Simulation summary

Q: What does r²SCAN+rVV10 give for Cl (No. 61) (remark: doubtful: it relaxed to a cell whose proportions differ from the given one's by over 8%)?
A: The volume is 26 Å³/atom.
Experiment gives Cl (Cmce) a volume of 28.86 Å³/atom (113 K, diffraction).

Q: What does DFT (r2SCAN) give for ZrTaSi (P-62m)?
A: The density is 9.282 g/cm³, the mean distance to the nearest neighbour is 2.689 Å, the lattice constant a is 7.041 Å, the lattice constant c is 3.753 Å and the mean distance from the Ta site to its 12 nearest neighbours is 2.937 Å.

Task: estimate the BEEF-vdW result for Co₂P₂Sm (I4/mmm) (+1.6% uniaxial strain along [001], other dimensions held).
Answer: net moment 1.4 μB/atom

Q: What does DFT (r2SCAN) give for TaVNi<sub>2</sub>O<sub>6</sub> (No. 146)?
A: The volume is 10 Å³/atom.

Q: What does DFT (PBEsol) give for BaCa2NP (P4/mmm) (at 6 GPa)?
A: The volume is 22 Å³/atom.

Q: What does DFT (r2SCAN) give for GaTi<sub>2</sub>C MAX phase (No. 194) (under biaxial strain of -3% in the (11-20) plane)?
A: The volume is 13 Å³/atom.

Q: What does rVV10 give for ErSeI (No. 59) (remark: not the ground state)?
A: The density of states within about 0.2 eV of the Fermi level is 1.636 states/eV per atom and the spin polarisation near the Fermi level is -82.28 %.

Q: What does PBEsol+D3(BJ) give for C<sub>4</sub>H<sub>8</sub>N<sub>2</sub>O<sub>2</sub>Se (No. 2) ((010)-plane biaxial strain: +1%, cell clamped out of plane) (remark: doubtful: the cell may not be fully relaxed)?
A: The mean electron mass is 4.13 m_e.

Q: What does TASK give for CrSrF<sub>4</sub> (No. 140) (↑↓↑↓ spin stacking of (101) planes)?
A: The net moment is 0.0 μB/atom.

Task: estimate the BEEF-vdW result for NdSb<sub>2</sub>O<sub>4</sub>Cl (No. 123).
Answer: largest spin moment on one atom 2.863 μB

Task: estimate the DFT (r2SCAN) result for LaScAl2O6 (P-3m1) (+1% uniaxial strain along [11-20]).
Answer: median energy of the optical transitions 9.627 eV, energy relative to the unstrained cell 0.411 meV/atom and uniaxial stress, positive in tension 1.254 GPa

Task: estimate the SevenNet-0 (machine-learned potential) result for LaCdSrBaTe<sub>4</sub> (No. 10).
Answer: volume 37 Å³/atom

Task: estimate the r²SCAN+D3(BJ) result for YBrClI (No. 2).
Answer: longest distance from Cl to its first shell of neighbours 3.457 Å

Task: estimate the DFT (PBEsol) result for ordered GaP<sub>0.875</sub>Sb<sub>0.125</sub> (No. 121) (under biaxial strain of -1.6% in the (001) plane).
Answer: volume 21 Å³/atom

Q: What does DFT (PBEsol) give for GaBPAs (R3m) (+2.4% biaxial strain in the (0001) plane)?
A: The energy relative to the unstrained cell is 12.88 meV/atom and the mean in-plane stress, positive in tension is 5.152 GPa.

Q: What does LAK give for normal spinel SnMg<sub>2</sub>O<sub>4</sub>?
A: The calculated smallest direct gap is 2.885 eV.